Calculated properties

| compound | symmetry | case | functional | remark | result | measured |
|---|---|---|---|---|---|---|
| In5 Se6 | C2/m, No. 12 | - | DFT (PBEsol) | - | density of states within about 0.4 eV of the Fermi energy 0.244 states/eV per atom | - |
| (101)-oriented Pt1 Te1 surface | P4$_2$/mmc, No. 131 | film thickness 13.6 Å | HISS+SOC | - | calculated bandgap energy 0.8 eV | bulk Pt1 Te1 (orthorhombic): band gap = 0 eV (a metal, no gap) |
| ScAuIn | P-6m2 | - | DFT (r2SCAN) | - | volume per atom 21 Å3/atom | - |
| (100)-oriented Nb5 Sn1 surface | Cmmm, No. 65 | film thickness 9.2 Å | DFT (PBEsol) | - | γ$_{surf}$ 2.2 J/m2 | - |
| (100)-oriented Au1 Cu2 S4 Si1 surface | I$\bar{4}$2m, No. 121 | film thickness 10.7 Å | hybrid DFT (HSE06) | - | density of states within about 0.2 eV of the Fermi energy 0.440 states/eV per atom | - |
| Mg2YAg | F-43m | (110) surface, 9.9 Å film | hybrid DFT (HSE06) | - | workfunction 3.4 eV | - |
| Al2 Co4 Sc1 Zr1 | P4/mmm, No. 123 | - | DFT (PBEsol) | - | density of states within about 0.4 eV of the Fermi energy 0.616 states/eV per atom; spin polarisation in the vicinity of the Fermi level 10.48 %; polycrystalline shear modulus in the Voigt-Reuss-Hill approximation 65.41 GPa; Hill-averaged Young's modulus 172.3 GPa; Γ-point frequency of the computational cell's topmost phonon branch 349.0 cm⁻¹; largest single-site spin moment (m$_{max}$) 0.323 μB | - |
| NbO (niobium monoxide) | - | (110)-oriented film, roughly 10 angstroms thick | DFT (PBEsol) | - | workfunction 3.2 eV | - |
| TiSi (titanium monosilicide) | Cmcm, No. 63 | (010) surface plane, film thickness 18.6 Å | DFT (LDA) | doubtful: it includes the strain energy of another functional's geometry | γ$_{surf}$ 2.2 J/m2 | - |
| β-ZnP2 | P21/c | B substituting for Zn (site 1 of 2), 1 in 8 | hybrid DFT (HSE06) | doubtful: the moment doesn't fit the electron count, so bands are partly filled on this k-mesh | calculated largest energy gap near the Fermi level 0.681 eV; calculated ε(lowest unoccupied) − ε(highest occupied) 0.000 eV; total spin magnetic moment of the cell 0.750 μB; largest single-site spin moment (m$_{max}$) 0.055 μB | undoped ZnP2 (beta, monoclinic, P21/c): band gap = 1.6 eV (exciton optical spectroscopy) |
| sulphotsumoite (Bi$_3$Te$_2$S) | - | substitutional Se on the Te site (Se$_{\mathrm{Te}}$) (3-fold site), 1-in-16 replacement | HSE06+D3(BJ) | - | calculated ε(lowest unoccupied) − ε(highest occupied) 0.067 eV | - |
| Fr1 Rb1 Sb3 | Fmmm, No. 69 | neutral Fr antisite on the Rb site (Fr$_{\mathrm{Rb}}$), relative to the pure elements, supercell of 30 atoms | SCAN+rVV10 | doubtful: it includes the strain energy of another functional's geometry | ΔE$_f$ 0.0 eV | - |
| Ti2Pd3Ag | P4/mmm | - | hybrid DFT (HSE06) | - | calculated bandgap energy 0.0 eV | - |
| 6H-Ba$_4$Ta$_2$O$_9$ | P6$_3$/m, No. 176 | substitutional Cs on the Ba site (Cs$_{\mathrm{Ba}}$) (site 2 of 3), 1-in-8 replacement | DFT (r2SCAN) | - | total spin magnetic moment of the cell 1 μB; largest single-site spin moment (m$_{max}$) 0.118 μB | - |
| Al1 In1 La2 Zn2 | Cm, No. 8 | - | DFT (r2SCAN) | - | crystal density 6.276 g/cm3; average nearest-neighbor distance ⟨d$_{NN}$⟩ 2.861 Å; avg. distance from Al to its 4 NNs 2.774 Å; avg. distance from In to its 4 NNs 2.854 Å | - |
| Au1 Na1 Se2 | P2$_1$/c, No. 14 | neutral Au vacancy (V$_{\mathrm{Au}}$), relative to the pure elements, supercell of 32 atoms | r2SCAN+D3(BJ) | doubtful: it includes the strain energy of another functional's geometry | ΔE$_f$ 2.1 eV | - |